ordered In0.2Ga0.8N in Imm2 by DFT (r2SCAN) => volume per atom 12 Å^3/atom
CdF2 (cadmium fluoride) in P3m1 by HSE06+D3(BJ) => volume per atom 14 Å^3/atom [lab value: CdF2 (Fm-3m): volume 13.03 Å³/atom (diffraction)]
Au4Ca4BiSb3 (gold calcium bismuth antimonide) in P-43m by DFT-PBEsol => volume per atom 25 Å^3/atom
Ag4Zn2Si2Se3S5 in P1, under uniaxial strain of +4.5% in the [100] direction by DFT-PBEsol => volume per atom 22 Å^3/atom
Mg2Zn4TeSSe4 in C2/m by DFT-PBEsol => volume per atom 19 Å^3/atom
Sc2In2BN5 in R3m by hybrid DFT (HSE06) => volume per atom 11 Å^3/atom
HgPbS2 (mercury lead sulfide) in P-4m2, at p = 1 GPa by N12 => volume per atom 30 Å^3/atom
BeCd3Te4 in Amm2 by DFT-PBEsol => volume per atom 31 Å^3/atom